Simulation summary

When GaCoRuZr (F-43m, #216) is calculated with LDA, the density of states within about 0.2 eV of the Fermi level is 0.156 states/eV per atom and the mean Fermi velocity is 3.527 10⁵ m/s.

We ran rev-vdW-DF2 on W3TaSe8 (P-6m2, #187) (-1% strain applied along the [11-20] axis) and found that its density of states within about 0.4 eV of the Fermi level is 0.233 states/eV per atom, its energy relative to the unstrained cell is 1.178 meV/atom and its uniaxial stress, positive in tension is -1.732 GPa.

When MoCo2Ti (I4/mmm) (at 5 GPa) is calculated with r²SCAN, the volume is 12.4 Å³ per atom.

When Sn3S2SeTe3 (R3, #146) is calculated with r2SCAN+D3(BJ), the calculated band gap is 0.00 eV.

We ran r²SCAN on SrLi2GeS3Se (Cm, #8) and found that its electron effective mass is 0.43 electron masses.

When GaV3C2 (P63/mmc, #194) is calculated with revTPSS, the density of states within about 0.4 eV of the Fermi level is 0.533 states/eV per atom.

When AgCl3 (R-3m, #166) is calculated with r²SCAN, the volume is 26.2 Å³ per atom.

We ran PBEsol on Ni7W (I4/mmm, #139) and found that its formation energy is -0.05 eV per atom.

When In4Ga2As3Sb3 (P3m1, #156) is calculated with PBEsol, the shear modulus (Hill average) is 24.91 GPa, the Young's modulus (Hill average) is 64.00 GPa, the elastic constant C11 is 85.00 GPa, the elastic constant C12 is 30.92 GPa, the elastic constant C13 is 28.69 GPa and the elastic constant C33 is 100.2 GPa.

When Zn3Hg3Se4Te2 (P3m1, #156) (-1.5% strain applied along the [0001] axis) is calculated with HSE06, the calculated smallest direct gap is 0.600 eV.

We ran PBEsol on MoTaAsP (Imm2, #44) (-0.75% strain applied along the [100] axis) and found that its volume is 15.6 Å³ per atom.

When Ag5Ta (P-62m, #189) is calculated with r²SCAN (remark: doubtful), the volume is 17.2 Å³ per atom.

We ran r²SCAN on Ti2AlAuO6 (P4/mmm, #123) and found that its lattice constant a is 3.811 Å, its lattice constant c is 7.567 Å, its density is 6.281 g/cm³, its mean distance to the nearest neighbour is 2.023 Å, its shortest distance from Al to its first shell of neighbours is 2.393 Å and its longest distance from Al to its first shell of neighbours is 2.695 Å.

When LuYCl2Br4 (C2, #5) (under biaxial strain of +1.5% in the (001) plane, other dimensions fixed) is calculated with rev-vdW-DF2, the energy relative to the unstrained cell is 1.514 meV/atom and the mean in-plane stress, positive in tension is 0.585 GPa.

When ZnSr2Ba2 (I4/mmm, #139) (+2.25% strain applied along the [100] axis) is calculated with r²SCAN, the density of states within about 0.2 eV of the Fermi level is 1.171 states/eV per atom, the energy relative to the unstrained cell is 1.681 meV/atom and the uniaxial stress, positive in tension is 0.501 GPa.

When In2PdLu6 (P-62m, #189) is calculated with PBEsol, the density of states within about 0.2 eV of the Fermi level is 1.257 states/eV per atom.

When InAu2Ag (Cmc21, #36) is calculated with rev-vdW-DF2 (remark: doubtful: it includes the strain energy of another functional's geometry), the formation energy is -0.05 eV per atom.

We ran SevenNet-l3i5 (machine-learned potential) on Hf4Ru3Zn (P4/mmm) and found that its formation energy is -0.65 eV per atom.

When Zn4Li6Sr (P-6m2, #187) is calculated with vdW-DF-C09, the volume is 18.7 Å³ per atom.

We ran r²SCAN on Cu2PtPdO4 (P2/m, #10) (-3% axial strain along [001] at fixed cross-section) and found that its mean distance to the nearest neighbour is 1.923 Å, its shortest distance from Pt to its first shell of neighbours is 1.899 Å and its longest distance from Pt to its first shell of neighbours is 1.899 Å.

When MnFe (Cmmm) (-2.4% biaxial strain in the (010) plane) is calculated with PBEsol+DMFT, the largest lasting moment of a d shell in the paramagnet is 0.693 μB, the largest instantaneous moment of a d shell is 2.148 μB and the mass enhancement of the quasiparticles is 1.840.

When NbTaCrN3 (P3m1, #156) is calculated with HSE06, the magnetic moment is 0.33 μB per atom.

We ran HSE06 on Ca3GeO5 (P-43m, #215) (-1.5% isotropic strain within the (001) plane) and found that its electron effective mass is 0.42 electron masses.

When Y2AsSb (P3m1, #156) is calculated with SOGGA, the formation energy is -1.28 eV per atom.

When CAsF5N2OSe2 (P21/c, #14) is calculated with rVV10, the electron effective mass is 3.45 electron masses.

We ran PBEsol on Y2PtAuGa4Al8 (I4/mmm) and found that its formation energy is -0.54 eV per atom.

We ran r²SCAN on WTl3O3F3 (R3, #146) (under 8 GPa) and found that its electron effective mass is 0.73 electron masses.

We ran SevenNet-l3i5 (machine-learned potential) on Cr2SbTe6 (P-31m) (remark: doubtful: it relaxed to a cell whose proportions differ from the given one's by over 8%) and found that its volume is 29.0 Å³ per atom.

We ran WC on AlGa6Mg (P4/mmm, #123) (under 10 GPa) and found that its density of states within about 0.2 eV of the Fermi level is 0.344 states/eV per atom.

We ran SevenNet-l3i5 (machine-learned potential) on Ga2PdPtZr2 (P-6m2, #187) and found that its formation energy is -0.84 eV per atom.

When CdInCsCl6 (P312, #149) is calculated with HSE06, the calculated band gap is 5.07 eV.

When CuScS2 (R-3m, #166) is calculated with HSE06, the volume is 22.0 Å³ per atom. Experiment gives CuScS2 (P3m1) a volume of 18.40 Å³/atom (diffraction).